{"compound": "ordered TlGaSe1.5Te0.5", "space_group": "P3m1, No. 156", "method": "PET-OMAD-S+D3(BJ) (machine-learned potential)", "arithmetic mean of the Voigt and Reuss shear moduli [GPa]": 18.55, "E_VRH [GPa]": 47.55, "stiffness matrix element C11 [GPa]": 70.96, "stiffness matrix element C12 [GPa]": 26.21, "stiffness matrix element C13 [GPa]": 17.04, "stiffness matrix element C33 [GPa]": 65.48}
{"compound": "ordered Hf0.8Zr0.2C", "space_group": "R-3m, No. 166", "system": "under biaxial strain of -0.75% in the (0001) plane", "method": "PBE", "near-Fermi-level density of states (DOS, window half-width ≈ 0.2 eV) [states/eV per atom]": 0.142}
{"compound": "cubic Cu2Te", "method": "PET-OMat-S (machine-learned potential)", "atomic volume [Å^3/atom]": 19.4}
{"compound": "Co3Cu3Sn2", "space_group": "R-3m, No. 166", "method": "PBEsol", "near-Fermi-level density of states (DOS, window half-width ≈ 0.2 eV) [states/eV per atom]": 0.700, "spin polarization around the Fermi energy [%]": -44.77, "maximum site-projected spin moment [μ_B]": 1.482}
{"compound": "BaCCd2Se", "space_group": "P3m1, No. 156", "system": "under biaxial strain of -1% in the (0001) plane", "method": "PBE", "total energy per atom referenced to zero strain [meV per atom]": 1.431, "average in-plane stress (σxx + σyy)/2 (tensile > 0) [GPa]": -0.910}
{"compound": "CuNi2Sn", "space_group": "Fm-3m", "method": "PBEsol", "near-Fermi-level density of states (DOS, window half-width ≈ 0.2 eV) [states/eV per atom]": 0.533, "Fermi-surface average of vF [10⁵ m/s]": 6.310}
{"compound": "ordered AlTe0.5Se0.25S0.25", "space_group": "P3m1, No. 156", "system": "under 1 GPa", "method": "HSE06@PBE", "calculated direct gap Eg,dir [eV]": 1.897}
{"compound": "Zn4S2SeTe", "space_group": "P1", "method": "PET-OMat-S (machine-learned potential)", "atomic volume [Å^3/atom]": 23.2}
{"compound": "O6Pb2ReV", "space_group": "C2/m, No. 12", "method": "PBE+U", "lattice parameter a [Å]": 9.824, "b lattice parameter [Å]": 5.700, "lattice parameter c [Å]": 5.752, "∠(a, c) of the conventional cell [deg]": 125.5}
{"compound": "F11FeLiZr2", "space_group": "C2/m, No. 12", "method": "r²SCAN", "magnetic moment per atom [μ_B/atom]": 0.27}
{"compound": "TaNb6N7", "space_group": "R-3m", "method": "PET-MAD-S 1.6 (machine-learned potential)", "heat of formation [eV per atom]": -1.12}
{"compound": "C6Nb5", "space_group": "P63/mcm, No. 193", "method": "MACE-MPA-0 (machine-learned potential)", "heat of formation [eV per atom]": -0.14}
{"compound": "ordered SrHf0.5Ti0.5O3", "space_group": "Pmm2, No. 25", "method": "PBEsol+U", "electron effective mass [m0]": 1.63}
{"compound": "ordered W0.5Mo0.5Te2", "space_group": "P-6m2, No. 187", "system": "under biaxial strain of +1.5% in the (0001) plane, other dimensions fixed", "method": "optB88-vdW", "remark": "without LO-TO splitting", "highest Γ-point phonon frequency [1/cm]": 267}
{"compound": "antifluorite Ir2P", "method": "LDA", "bulk modulus K [GPa]": 327, "observed": "bulk modulus = 306 GPa (cubic anti-fluorite (CaF2-type), 300 K, synchrotron powder XRD in diamond anvil cell)"}
{"compound": "GeN2Zn", "space_group": "R-3m, No. 166", "system": "under biaxial strain of +1.5% in the (10-10) plane, other dimensions fixed", "method": "PBEsol", "remark": "doubtful", "hole effective mass (harmonic mean over directions) [m0]": 0.639}
{"compound": "W3MoS7Te", "system": "sheet, +1.2% biaxial strain in its plane", "method": "Stillinger-Weber (force field)", "total energy per atom referenced to zero strain [meV per atom]": 3.545, "mean in-plane 2D stress (positive = tensile) [N/m]": 1.578}
{"compound": "ordered In0.5Ga0.5S", "space_group": "P63mc, No. 186", "method": "PBE+D3(BJ)", "electron effective mass [m0]": 0.17}
{"compound": "wurtzite BP", "system": "under biaxial strain of +1% in the (0001) plane", "method": "PBE", "ε⊥ (normal to the (0001) plane) [%]": -0.097}
{"compound": "Ag3Sn2Zn3", "space_group": "Pm, No. 6", "method": "PBEsol", "atomic volume [Å^3/atom]": 18.4}
{"compound": "HfSiO4", "space_group": "Cmmm", "system": "-2% biaxial strain in the (001) plane", "method": "PBE", "atomic volume [Å^3/atom]": 10.1, "observed": "unstrained HfSiO4 (I41/amd): volume = 10.73 Å³/atom (diffraction)"}
{"compound": "ordered W0.5Mo0.5S1.25Se0.75", "space_group": "Cm, No. 8", "method": "PBE+D3(BJ)", "atomic volume [Å^3/atom]": 18.3}
{"compound": "Cd6SSe2Te3", "space_group": "Cm, No. 8", "method": "PBE", "lattice parameter a [Å]": 16.68, "b lattice parameter [Å]": 4.509, "lattice parameter c [Å]": 10.72, "mass density [g/cm³]": 5.338, "⟨dNN⟩ [Å]": 2.699, "∠(a, c) of the conventional cell [deg]": 105.6}
{"compound": "HfPdS4", "space_group": "P2/m, No. 10", "method": "LAK", "calculated direct gap Eg,dir [eV]": 0.930}